{"formula": "TiWCr2N2", "sg": "P4mm", "case": "(110) surface, 6.2 Å film", "xc": "HSE06", "calculated band gap [eV]": 0.00}
{"formula": "Zn7S6Te", "sg": "P1", "case": "Cl substituting for S (site 5 of 6), 1 in 12", "xc": "r2SCAN", "substitution energy [eV]": 1.92}
{"formula": "tetragonal TbRu2P2", "sg": "I4/mmm", "xc": "r2SCAN", "volume [Å³ per atom]": 15.6}
{"formula": "scheelite lutetium orthovanadate", "experimental value": "LuVO4 (I41/amd): band gap = 3.76 eV (optical absorption)", "xc": "r2SCAN0", "calculated widest gap near the Fermi level [eV]": 5.437, "calculated gap between filled and empty levels [eV]": 5.437}
{"formula": "rhombohedral Ag3NO3Se", "sg": "R3c", "case": "Bi atom occupying a Se lattice site (BiSe), 1 out of 4", "xc": "LDA", "remark": "doubtful", "net spin moment of the cell [μB]": 0.000, "largest spin moment on one atom [μB]": 0.000}
{"formula": "VRuCoGa", "sg": "F-43m", "case": "(110) surface, 8.2 Å film", "xc": "PBEsol", "net magnetic moment [μB per atom]": 0.00}
{"formula": "Y6Zn5Sn", "sg": "Immm", "case": "neutral Y vacancy (next to 2 Sn, 6 Y and 6 Zn), 24-atom cell", "xc": "HISS", "density of states within about 0.4 eV of the Fermi level [states/eV per atom]": 0.527}
{"formula": "Ba3Ca3AsP5", "sg": "R3", "xc": "HSE12", "volume [Å³ per atom]": 29.3}
{"formula": "tetragonal BaAg4Sb2", "sg": "P42/mnm", "case": "(001)-oriented surface, 11.2 Å thin film", "xc": "HSE06", "density of states within about 0.2 eV of the Fermi level [states/eV per atom]": 0.199}
{"formula": "rhombohedral Al2B4N5As", "sg": "R3", "case": "Ge atom occupying an Al lattice site (GeAl) (site 2 of 2), 1 out of 8", "xc": "DD-PBE0", "calculated widest gap near the Fermi level [eV]": 3.624, "calculated gap between filled and empty levels [eV]": 0.000, "net spin moment of the cell [μB]": 1, "largest spin moment on one atom [μB]": 0.037}
{"formula": "Rb3As2", "sg": "C2/c", "case": "K substituting for Rb (10-fold site), 1 in 18", "xc": "HSE06", "density of states within about 0.4 eV of the Fermi level [states/eV per atom]": 0.747}
{"formula": "tetragonal NbWGe2Si2", "sg": "P4mm", "case": "neutral Nb vacancy defect (VNb), 24 atoms/cell", "xc": "MS-B86bl", "density of states within about 0.4 eV of the Fermi level [states/eV per atom]": 0.358}
{"formula": "Zn13Al2", "sg": "R-3m", "case": "neutral Zn vacancy (6-fold site), 30-atom cell", "xc": "r2SCAN", "density of states within about 0.4 eV of the Fermi level [states/eV per atom]": 0.334}
{"formula": "tetragonal Fe3Pt2Ni5", "sg": "P4/mmm", "case": "(110)-oriented surface, 3.7 Å thin film", "xc": "PBEsol", "surface energy [J/m²]": 2.47}
{"formula": "tetragonal Y8Ge5Te", "sg": "I-4", "case": "Ni atom occupying a Ge lattice site (NiGe) (site 1 of 2), 1 out of 10", "xc": "HSE06", "density of states within about 0.4 eV of the Fermi level [states/eV per atom]": 0.490}
{"formula": "rhombohedral MgSn4Te5", "sg": "R-3m", "case": "(11-20)-oriented surface, 8.8 Å thin film", "xc": "vdW-DF-cx", "remark": "doubtful: it includes the strain energy of another functional's geometry", "surface energy [J/m²]": 0.43}
{"formula": "monoclinic TaPdTe2", "sg": "P21/c", "xc": "LDA", "density of states within about 0.4 eV of the Fermi level [states/eV per atom]": 0.427}
{"formula": "AgAl", "sg": "I4mm", "case": "neutral Ag vacancy (site 4 of 4), 24-atom cell", "xc": "r2SCAN", "mean outward shift of the defect site's first shell of neighbours [Å]": -0.035, "largest shift of a host atom [Å]": 0.158}
{"formula": "tetragonal Pd5Cu2Sb", "sg": "I4/mmm", "case": "(100)-oriented surface, 4.0 Å thin film", "xc": "PBEsol", "surface energy [J/m²]": 1.63}
{"formula": "orthorhombic dicalcium aluminate", "sg": "Ima2", "case": "Sr atom occupying a Ca lattice site (SrCa), 1 out of 8", "xc": "r2SCAN", "substitution energy [eV]": 0.54}
{"formula": "rhombohedral HfTi3C2N2", "sg": "R-3m", "case": "neutral Hf-on-Ti antisite defect (HfTi) (next to 3 C and 3 N), 32-atom host supercell, chemical potentials taken from the elemental phases", "xc": "r2SCAN", "formation energy [eV]": 0.10}
{"formula": "Ba2TiMnSe6", "case": "(10-10) film, about 12 Å thick, with Te for the outermost Se", "xc": "LDA", "density of states within about 0.2 eV of the Fermi level [states/eV per atom]": 0.376, "spin polarisation near the Fermi level [%]": 11.68, "largest spin moment on one atom [μB]": 2.530}
{"formula": "monoclinic Mg2Si3O8", "sg": "C2/m", "case": "(110)-oriented surface, 4.7 Å thin film", "xc": "PBEsol", "calculated smallest direct gap [eV]": 4.308}
{"formula": "orthorhombic Mg2Rh3In", "sg": "Cmmm", "xc": "PBEsol", "remark": "without LO-TO splitting", "highest zone-center phonon frequency [cm⁻¹]": 311}
{"formula": "monoclinic TlAsSe3", "sg": "P21", "xc": "r2SCAN", "lattice constant a [Å]": 4.909, "lattice constant b [Å]": 8.296, "lattice constant c [Å]": 7.626}
{"formula": "copper germanate", "case": "Cr atom occupying a Cu lattice site (CrCu) in a sheet, 1 out of 6", "xc": "optPBE-vdW", "net spin moment of the cell [μB]": 7}
{"formula": "trigonal Ti6Bi2N", "sg": "P-3m1", "xc": "PET-OMAD-S (machine-learned potential)", "elastic constant C44 [GPa]": 35.13, "Poisson's ratio (Hill average)": 0.366, "longitudinal speed of sound in a polycrystal [km/s]": 4.350, "transverse speed of sound in a polycrystal [km/s]": 1.998, "elastic Debye temperature [K]": 264.6}
{"formula": "LaRhPdSbAs", "case": "(100)-oriented film, thickness t ≈ 9 Å (ordered-cell indices), Ni substitution at the outermost Rh sites", "xc": "HSE03", "density of states within about 0.2 eV of the Fermi level [states/eV per atom]": 0.436}
{"formula": "monoclinic Co3Se4O10Cl2", "sg": "C2/m", "case": "Cr atom occupying a Co lattice site (CrCo) (site 2 of 2), 1 out of 6", "xc": "r2SCAN+rVV10", "net spin moment of the cell [μB]": 17, "largest spin moment on one atom [μB]": 2.622}
{"formula": "orthorhombic HfSnS4", "sg": "Pmc21", "xc": "rVV10", "formation energy [eV per atom]": -1.04}
{"formula": "cubic CuSbSe", "sg": "P213", "case": "Mn atom occupying a Cu lattice site (MnCu), 25% Mn-doped", "xc": "PBEsol+DMFT", "largest lasting moment of a d shell in the paramagnet [μB]": 2.406, "largest instantaneous moment of a d shell [μB]": 2.849}
{"formula": "cubic KRbU2O6", "sg": "Fm-3m", "xc": "HSE06", "calculated band gap [eV]": 3.45}